Simulation summary

formula & space group & case & functional & remark & result & measured \\
\hline
RbAlH4 & I-4m2 & - & PBEsol & - & a 6.892 angstrom; length of lattice vector c 4.160 angstrom; ρ$_{calc}$ 1.957 g/cm^3; avg. NN distance r$_{NN}$ 1.842 angstrom & - \\
Al1 In1 N2 & I-42d & - & PBE & - & calculated smallest valence-to-conduction band gap at the same k-point 1.295 eV & Al0.5In0.5N (alloy, wurtzite, P63mc): optical gap = 2.56 eV (film, sputtered on sapphire, degenerate n-type 10^20-10^21 cm-3, Burstein-Moss shifted) \\
Al3 Ga2 In1 P6 & Pm & - & GLLB-SC & doubtful & electron band mass 0.42 m₀ & - \\
Cr2 Hf1 N3 & I4/mmm & lattice fixed to that of HfTi$_2$N$_3$ & PBE & - & N(E) within ~0.2 eV of E$_F$ 0.302 states/eV per atom; spin polarisation near the Fermi level 24.15 %; highest spin magnetic moment among all atomic sites 2.695 μ_B & - \\
Pd1 Pt1 Se4 & P2$_1$/c & - & HSE06@PBE & - & calculated smallest valence-to-conduction band gap at the same k-point 1.281 eV & - \\
Al1 In2 P2 Sb1 & Imm2 & - & r²SCAN & - & atomic volume 26.8 Å³/atom & - \\
InSb3STe2Se3 & Cm & on the lattice of BiSb3STe2Se3 & PBE & - & calculated band gap E$_g$ 0.00 eV & - \\
Lu1 Mn1 Si2 & Pnma & - & PBE & - & highest spin magnetic moment among all atomic sites 1.240 μ_B & - \\
Mo1 Ti1 & Cmmm & at 16 GPa & PBEsol+SOC & - & calculated band gap E$_g$ 0.00 eV & - \\
Br1 Cl4 Na5 & R-3m & (0001) in-plane biaxial strain of -2.25% & PBEsol & - & a 3.911 angstrom; length of lattice vector c 49.99 angstrom; ρ$_{calc}$ 2.532 g/cm^3; avg. NN distance r$_{NN}$ 2.796 angstrom; min. Na–1NN distance 2.785 angstrom; distance from Na to its farthest first-shell neighbor 2.894 angstrom & - \\
Te1 Zr1 & F-43m & - & MACE-MPA-0 (machine-learned potential) & - & atomic volume 35.4 Å³/atom & Te1 Zr1 (P-6m2): volume = 23.63 Å³/atom (diffraction) \\
rock-salt LiCl & - & - & PBEsol & - & ρ$_{calc}$ 2.169 g/cm^3; avg. NN distance r$_{NN}$ 2.532 angstrom; a 5.063 angstrom; mean bond length between the Cl site and its 6 nearest neighbours 2.532 angstrom & density = 2.07 g/cm³ (cubic, 298 K), a = 5.14 Å (rock-salt, 323 K, salt in PDMS foam, dry N2, partly dehydrated, in situ XRD) \\
HfZrCN & Cm & - & PBEsol & - & N(E) within ~0.4 eV of E$_F$ 0.241 states/eV per atom; ΔE relative to the P2/m ordered structure (25% unlike pairs) -0.032 meV per atom & - \\
Mo1 Ru1 & P-6m2 & under uniaxial strain of +2% in the [11-20] direction, other dimensions fixed & LDA & - & calculated band gap E$_g$ 0.00 eV & unstrained Mo0.5Ru0.5 (alloy): band gap = 0 eV (a metal, no gap) \\
Ce4AuPdCu2 & Pmmm & - & PBEsol & - & calculated band gap E$_g$ 0.00 eV & - \\
GeSiO4 & P63 & at 9 GPa & rigid-ion Morse (force field) & - & atomic volume 15.2 Å³/atom & - \\